- KLiHgTe2 (I-4m2): TASK electron effective mass 0.19 m₀
- NiAs-type NbS (P63/mmc): LDA softest optical mode frequency at q = 0 (negative if unstable) 154.4 cm-1
- chalcopyrite CuBSe2 (I-42d), -1.5% [110] uniaxial strain: PBEsol (remark: without LO-TO splitting) highest optical phonon frequency at Γ 591 cm-1
- RbCl3 (R-3m): HSE06 (remark: doubtful: two programs disagree under PBEsol) unit cell dimension c 21.28 Å
- Ti3Zn6Si2Ge (C2/m): optB86b-vdW (remark: doubtful: it includes the strain energy of another functional's geometry) ΔHf -0.32 eV atom⁻¹
- ZrWFe2 (P4/mmm): rMS-RPBEl density of states within about 0.2 eV of the Fermi energy 0.681 states/eV per atom, Fermi velocity averaged over the Fermi surface 3.517 10⁵ m/s, degree of spin polarisation around EF 53.99 %, highest spin magnetic moment among all atomic sites 1.392 Bohr magnetons
- SrNiSeO6 (P312), keeping the SrNiTeO6 lattice: PBEsol (remark: without LO-TO splitting) highest optical phonon frequency at Γ 663 cm-1
- MgYInCu (F-43m): PET-OMat-S (machine-learned potential) bulk modulus B 62 GPa
- ordered BeS0.5Se0.5 (P-4m2), -1.6% [110] uniaxial strain: HSE06+BSE refractive index n at 589 nm with electron-hole interaction 2.558
- MnPt3 (Pm-3m), keeping the MnFe3 lattice: r²SCAN+rVV10 net magnetization 1.09 μB per atom; vs experiment: unstrained MnPt3 (Pm-3m): saturation moment per atom 1.01 μB
- TaNiGa (F-43m), (001) in-plane biaxial strain of -2%: PBEsol+DMFT calculated band gap 0.00 eV
- AgCuF6 (R-3), (11-20) in-plane biaxial strain of +1.2%: HISS highest spin magnetic moment among all atomic sites 1.326 Bohr magnetons, energy difference ΔE with respect to the unstrained lattice 1.219 meV atom⁻¹, mean in-plane normal stress in the tension-positive convention 1.274 GPa
- In4GaAlN6 (P3m1): PBEsol Debye temperature (elastic) 439.4 K
- InGaAl3N5 (Imm2): PBEsol shear modulus (VRH average) 95.80 GPa, Young's modulus (Voigt–Reuss–Hill average) 244.8 GPa, Voigt-Reuss-Hill Poisson ratio ν_VRH 0.278, HV (empirical estimate) 14.46 GPa, polycrystalline longitudinal elastic wave velocity vl 8.032 km/s
- W2V4C5Si (P3m1): PBEsol (remark: without LO-TO splitting) highest optical phonon frequency at Γ 730 cm-1
- MgHgSn2As3P (P1), +0.75% biaxial strain in the (001) plane: PBEsol softest optical mode frequency at q = 0 (negative if unstable) 37.21 cm-1
- BaCu3O4 (Cmmm), (010) in-plane biaxial strain of +1%: PBEsol+D3(BJ) net magnetization 0.06 μB per atom
- CsLi2BiBr6 (R-3): r2SCAN softest optical mode frequency at q = 0 (negative if unstable) 30.49 cm-1, mean electronic dielectric constant ε∞ 3.030, isotropically averaged refractive index n(λ → ∞) 1.741, birefringence (ne − no) -0.189
- ordered Mg0.5Cd0.5S (P4/mmm): r2SCAN average volume per atom 19.1 Å^3/atom
- Co2SbAsS2 (P2_1), +3% [001] uniaxial strain: HSE06 calculated band gap 1.45 eV
- 1T-VSe2 (P-3m1), (0001) in-plane biaxial strain of -0.8%: r²SCAN+D3(BJ) lattice parameter along the a axis 3.374 Å, unit cell dimension c 6.124 Å, ρ_calc 5.746 g/cc, avg. NN distance rNN 2.484 Å, shortest Se–X distance (X in the first shell) 2.484 Å, longest center-to-vertex distance in the Se coordination polyhedron 2.484 Å; vs experiment: unstrained VSe2 (1T polytype, P-3m1): a = 3.358, c = 6.101 Å (300 K, powder X-ray diffraction)
- Pd6In3Hf2Ga (Cmmm): SevenNet-0 (machine-learned potential) average volume per atom 17.8 Å^3/atom
- Ti2TaMo3 (Cmmm): PET-OMAD-S (machine-learned potential) softest optical mode frequency at q = 0 (negative if unstable) 114.4 cm-1
- Al4N3P (I-42m): HSE06 calculated minimum direct energy gap 2.261 eV
- Ti2SSeTe2 (P3m1), (0001) in-plane biaxial strain of -3.6%: r²SCAN+rVV10 softest optical mode frequency at q = 0 (negative if unstable) 24.16 cm-1
- CrNi4 (I4/m): r2SCAN average volume per atom 10.5 Å^3/atom
- Rb2MgICl3 (Immm): PBEsol electron effective mass 0.37 m₀
- FeAlO4 (P21/c), on the lattice of RuAlO4: LDA density of states within about 0.4 eV of the Fermi energy 0.475 states/eV per atom, degree of spin polarisation around EF -14.32 %, highest spin magnetic moment among all atomic sites 2.062 Bohr magnetons
- α-Sn (Fd-3m): r2SCAN largest normal-mode wavenumber at the simulation cell's Brillouin-zone center 189.6 cm-1, Voigt-Reuss-Hill Poisson ratio ν_VRH 0.256, polycrystalline longitudinal elastic wave velocity vl 3.711 km/s, transverse acoustic velocity vT in polycrystalline form 2.126 km/s, Debye temperature (elastic) 214.2 K; vs experiment: Debye temperature 210 K (gray, calorimetric, low-temperature limit); Sn (I41/amd): Poisson's ratio 0.34 (polycrystal, rolled), transverse speed of sound 1.67 km/s (298 K); Sn (phase not stated): longitudinal speed of sound 3.32 km/s (bulk (plate) velocity)
- Cs3KBeBi2 (R3m): PBEsol (remark: doubtful) mean electronic dielectric constant ε∞ 5.692, isotropically averaged refractive index n(λ → ∞) 2.386
- TlNbOBr4 (C2): r²SCAN+rVV10 (remark: without LO-TO splitting) highest optical phonon frequency at Γ 695 cm-1
- Cs2ScInBr6 (R-3): PBEsol (remark: doubtful) reciprocal of the direction-averaged inverse hole effective mass 0.636 m₀